tetragonal ZrOS (+1.5% biaxial strain in the (001) plane, other dimensions held) was studied in PBEsol, where its electron effective mass equals 0.44 m_e.
Zn3N2O8 (space group P21/c) was studied in revPBE+D3(BJ), where its electron effective mass equals 0.40 m_e.
Within LDA, Ge4S2SeTe (space group Pm) (+3% biaxial strain in the (001) plane) is found to have an electron effective mass of 0.22 m_e.
Within PBE, a sheet of BiSbS3 is found to have an electron effective mass of 0.16 m_e.
Within LDA, cristobalite-type BPO4 is found to have an electron effective mass of 0.66 m_e.
Within LDA+U, AgSbTi2O6 (space group R3) (-2.25% biaxial strain in the (0001) plane, other dimensions held) (remark: doubtful: it relaxed to a cell whose proportions differ from the given one's by over 8%) is found to have an electron effective mass of 1.13 m_e.
InY3Al2N6 (space group Cm) was studied in LDA, where its electron effective mass equals 0.26 m_e.
Within LDA, Al4PAs3 (space group Pmm2) (+2% biaxial strain in the (001) plane) is found to have an electron effective mass of 0.33 m_e.
Pb2ZrSnO6 (space group Amm2) was studied in PBE, where its electron effective mass equals 0.46 m_e.
PbAl2HfO6 (space group P4/mmm) was studied in r2SCAN, where its electron effective mass equals 0.56 m_e.
scheelite-type AgTcO4 (+3% uniaxial strain along [001]) was studied in optB88-vdW, where its electron effective mass equals 1.04 m_e.
InGa3Al2N6 (space group Cm) (+3% biaxial strain in the (001) plane, other dimensions held) was studied in LDA, where its electron effective mass equals 0.19 m_e.
Within PBEsol, In2GaAlO6 (space group R3) (+1% uniaxial strain along [0001]) is found to have an electron effective mass of 0.23 m_e.
Within PBEsol, Cd3Se2Te (space group P3m1) (+3% biaxial strain in the (0001) plane) (remark: doubtful: the gap is so narrow that the bands may be inverted) is found to have an electron effective mass of 0.05 m_e.
Na4GeO4 (space group P-1) was studied in PBE, where its electron effective mass equals 0.40 m_e.
cubic SrTiO3 (+1% uniaxial strain along [001]) was studied in PBE, where its electron effective mass equals 0.59 m_e. When SrTiO3 (Pm-3m) is measured, the electron mass is 1.8 mₑ (roughly, a density-of-states mass, at light doping, below 9 K, from the electronic specific heat, on Nb-doped single crystals).